- PdAu4Cu3Sn4 [C2/m, #12], external pressure of 6 GPa: GGA-PBEsol density of states within about 0.4 eV of the Fermi level 0.317 states/eV per atom
- HfNb4C2N3 [R3m, #160]: r²SCAN+rVV10 density of states within about 0.2 eV of the Fermi level 0.314 states/eV per atom
- MgCd2ZnO4 [Pm, #6], (001) plane strained biaxially by +2.4%: GGA-PBEsol energy relative to the unstrained cell 4.714 meV/atom, mean in-plane stress, positive in tension 2.527 GPa
- TaTi3Si2Ge2 [Pmmm, #47], (100) plane strained biaxially by -3%: GGA-PBE lattice constant a 3.765 Å, lattice constant b 4.441 Å, lattice constant c 7.314 Å, density 7.143 g/cm³, mean distance to the nearest neighbour 2.616 Å, shortest distance from Ta to its first shell of neighbours 2.656 Å
- FeBC [P6_3mc, #186], (11-20) plane strained biaxially by +0.5%: GGA-PBE net magnetic moment 0.89 μB per atom
- Ga3Ge2 [P4/mbm, #127]: r2SCAN meta-GGA (remark: doubtful) density of states within about 0.2 eV of the Fermi level 0.379 states/eV per atom
- Pb2Zn2Se3Te [Pm, #6]: GGA-PBEsol density 6.775 g/cm³, mean distance to the nearest neighbour 2.571 Å, lattice constant a 7.201 Å, lattice constant b 4.164 Å, lattice constant c 7.809 Å, β of the conventional cell 107.8 °
- Hf3Zr3N4 [C2/m], +1.5% uniaxial strain along [001]: GGA-PBE density of states within about 0.2 eV of the Fermi level 0.412 states/eV per atom, energy relative to the unstrained cell 2.972 meV/atom, uniaxial stress, positive in tension 4.615 GPa
- Mo2ZrSi2 [I4/mmm, #139]: SevenNet-l3i5 (machine-learned potential) shear modulus (Hill average) 52.48 GPa, Young's modulus (Hill average) 143.3 GPa, elastic constant C11 197.3 GPa, elastic constant C12 166.0 GPa, elastic constant C13 132.8 GPa, elastic constant C33 385.0 GPa
- WMo3S8 [P-6m2, #187], +0.75% axial strain in the [11-20] direction: PBE+D3(BJ) volume 17.4 Å³ per atom
- Pt [Fm-3m]: GGA-PBEsol bulk modulus 289 GPa [experiment: bulk modulus = 276.4 GPa (300 K)]
- GaAlP2 [P-4m2]: MACE-MPA-0+D3(BJ) (machine-learned potential) volume 20.2 Å³ per atom
- AlBNP [P3m1, #156]: SevenNet-0 (machine-learned potential) shear modulus (Hill average) 41.77 GPa, Young's modulus (Hill average) 112.7 GPa, elastic constant C11 184.9 GPa, elastic constant C12 91.50 GPa, elastic constant C13 89.20 GPa, elastic constant C33 212.9 GPa
- SnPbSi2O8 [Pmmm]: DFT-LDA volume 10.2 Å³ per atom
- BaVSe3 [P6_3/mmc, #194], (0001)-layered antiferromagnetic order: DFT-LDA net magnetic moment 0.00 μB per atom
- CsPbBr2I [Amm2], +1.5% uniaxial strain along [100]: GGA-PBEsol lattice constant a 6.171 Å, lattice constant b 11.70 Å, lattice constant c 12.21 Å, density 4.723 g/cm³, mean distance to the nearest neighbour 3.137 Å, shortest distance from I to its first shell of neighbours 3.102 Å
- 1T-SnSe2: vdW-DF volume 30.3 Å³ per atom [experiment: volume = 25.74 Å³/atom (diffraction)]
- NaAg4Bi2 [R-3m, #166]: r²SCAN+rVV10 density of states within about 0.2 eV of the Fermi level 0.278 states/eV per atom
- Cd3SSe2 [P-3m1, #164]: PET-MAD-S 1.6 (machine-learned potential) volume 22.0 Å³ per atom
- Ge2S3Se [P3m1, #156], fixed Ti2S3Se cell: rev-vdW-DF2 density of states within about 0.2 eV of the Fermi level 0.184 states/eV per atom
- GeSi2N4 [Cc, #9], -0.5% axial strain in the [010] direction: GGA-PBE lattice constant a 6.596 Å, lattice constant b 9.346 Å, lattice constant c 5.726 Å, density 4.249 g/cm³, mean distance to the nearest neighbour 1.761 Å, shortest distance from Si to its first shell of neighbours 1.728 Å
- In3AlP3As [Amm2, #38]: DFT-LDA density of states within about 0.2 eV of the Fermi level 0.470 states/eV per atom
- K4AgAuBi2 [C2/m, #12], (100) plane strained biaxially by +0.5%: SevenNet-0 (machine-learned potential) volume 36.3 Å³ per atom
- Ga5AlP2As4 [R3, #146]: HSE06@PBE computed band gap 1.61 eV